First-principles data

At the PBEsol level, InAl₄N₂As₃ in I4̄m2 shows a calculated Eg of 0.00 eV.
At the r2SCAN level, ScGe₂ in Cmcm (ε_[001] = +2.4%, uniaxial) shows a volume per atom of 18.6 A^3/atom.
At the PET-MAD-S 1.6 (machine-learned potential) level, Sr₄Mg₂BiAsSb₂ in Pm (lattice parameters set to Ba₄Mg₂BiAsSb₂ values) shows a minimum optical phonon frequency ω_min at the Γ point (imaginary modes negative) of 38.11 cm^-1.
At the PBEsol level, Ag2AlBTeSe3 in P1 (remark: doubtful) shows an average ε∞ of 9.127 and an isotropically averaged refractive index n(λ → ∞) of 3.021.
At the PBEsol level, In₃GaAs₃Sb in R3m shows a B0 of 54 GPa.
At the optPBE-vdW level, RuIn₃ in P4₂/mnm ((110) biaxial strain, ε = +2%) shows a volume per atom of 24.1 A^3/atom.
At the r2SCAN level, V4Mo in R-3m (at 4 GPa) (remark: without LO-TO splitting) shows a top zone-centre optical mode of 274 cm^-1.
According to PBEsol, CuTiSn in P6₃mc has a ρab (phonon-limited, 300 K) of 104.0 μΩ-cm, a ρph(300 K) along c of 21.42 μΩ-cm, a λe-ph of 0.257 and a mean free path le of conduction electrons at 300 K of 5.704 nm.
According to r2SCAN0, LaGaF6 in R-3 has a calculated Eg of 10.26 eV.
At the r2SCAN+D3(BJ) level, vacancy-ordered double perovskite Cs2ZrBr6 in Fm-3m (on the lattice of Rb2ZrBr6) shows a static εr of 6.2.
When GaSe (R3m) is measured, the band gap is 2.0 eV. At the HSE06+D3 level, 3R-GaSe shows a calculated Eg of 1.90 eV.
According to HSE06, Ta₂WMo in Fm3̄m (remark: without LO-TO splitting) has a top zone-centre optical mode of 227 cm^-1.